Formula  Space group  Case  Theory  Remark  Result  lab value
SnGe3S8  P-4  on the lattice of SnGe3Se8  GW (G₀W₀@r2SCAN)  -  calculated direct band gap 3.795 eV  -
tetragonal Fe1 O4 Ta1  I-4m2  -3.6% biaxial strain in the (001) plane, other dimensions held  HSE  -  calculated E_gap 3.27 eV  -
trigonal ordered In0.75Al0.25As  P3m1  +1.5% biaxial strain in the (0001) plane  PET-OMAD-S (machine-learned potential)  -  lowest optical-branch frequency at the BZ center (negative for an imaginary mode) 36.26 cm⁻¹  -
hexagonal ordered Si0.5Sn0.5  P6_3mc  -1.5% biaxial strain in the (0001) plane  HSE  without LO-TO splitting  highest-frequency Γ mode without LO–TO splitting 367 cm⁻¹  -
BeZn5S4Te2  P3m1  -  r²SCAN  without LO-TO splitting  highest-frequency Γ mode without LO–TO splitting 496 cm⁻¹  -
orthorhombic Au1 Ge1 La2  Amm2  -  HSE  -  average volume per atom 27.9 Å^3/atom  -
KAuGe2  P4/mmm  -  optPBE-vdW  -  formation energy 0.28 eV atom⁻¹  -
LaAlF6  Fm-3m  -  r²SCAN  -  formation energy -4.10 eV atom⁻¹  -
hexagonal Ga1 Mo1 Pd1  P-6m2  -  r²SCAN  -  (ρλ)_ab 9.269 10⁻¹⁶ Ω m²; ρ × λ parallel to the c axis 6.817 10⁻¹⁶ Ω m²  -
Fe2AlB2 MAB phase  -  -  rMS-RPBEl  -  calculated E_gap 0.00 eV  band gap = 0 eV (metallic, no gap)
trigonal Cu2 Eu3 Mg2 P4  P-3m1  -  r²SCAN  without LO-TO splitting  highest-frequency Γ mode without LO–TO splitting 355 cm⁻¹  -
rhombohedral Al1 B1 P2  R3m  +2% uniaxial strain along [0001]  r²SCAN  -  a-axis length 3.513 Å; length of lattice vector c 18.18 Å; D_calc 2.557 g/cm^3; mean nearest-neighbour (NN) spacing 2.096 Å; d_min(Al–first shell) 2.269 Å; maximum distance from Al to its first-shell neighbors 2.410 Å  -
Ti2Se3  R-3c  -  GGA-PBEsol  -  average volume per atom 19.8 Å^3/atom  -
rhombohedral Al1 Lu1 O6 Y2  R-3  -  DD-r2SCANH  -  calculated direct band gap 7.011 eV  -
tetragonal Hf1 O8 Pb1 Zr2  I-42m  at 2.5 GPa  r2SCAN+rVV10  -  average volume per atom 11.4 Å^3/atom  -
orthorhombic Ge2 Lu1 Ru4 Si2 Y1  Amm2  -  r2SCAN+SOC  -  formation energy -0.82 eV atom⁻¹  -
cubic Ga1 Mg1 Rh1 Ti1  F-43m  -  TPSSh  -  calculated direct band gap 1.758 eV  -
rutile IrO2  -  -2% uniaxial strain along [110]  SevenNet-0 (machine-learned potential)  -  strain energy 3.794 meV/atom; stress along the uniaxial loading direction (positive for tension) -5.532 GPa  -
SrSn2SbAs  C2/m  -  PET-OMAD-S (machine-learned potential)  -  isotropic aggregate V_S 2.166 km s⁻¹; Debye temperature from elastic constants 231.2 K  -
monoclinic Br1 Ca4 Cl1 H6  C2/m  +1.5% biaxial strain in the (010) plane  SevenNet-0 (machine-learned potential)  -  strain energy 1.379 meV/atom; average in-plane stress (σ_xx + σ_yy)/2 (tensile > 0) 0.981 GPa  -
tetragonal Pt5 Se1 Zn1  P4/mmm  -  GGA-PBEsol  -  ρ(300 K) 37.7 micro-ohm cm  -
orthorhombic Br2 Li5 N1  Immm  -  PET-OMat-S (machine-learned potential)  -  lowest optical-branch frequency at the BZ center (negative for an imaginary mode) 79.14 cm⁻¹  -
orthorhombic ordered MgGe0.5Si0.5  Amm2  -  HSE  doubtful  Fermi velocity averaged over the Fermi surface 8.326 10⁵ m/s  -
monoclinic S5 Se1 Sr6  C2/m  +0.75% biaxial strain in the (001) plane  r2SCAN+D3(BJ)-ATM  -  average volume per atom 28.0 Å^3/atom  -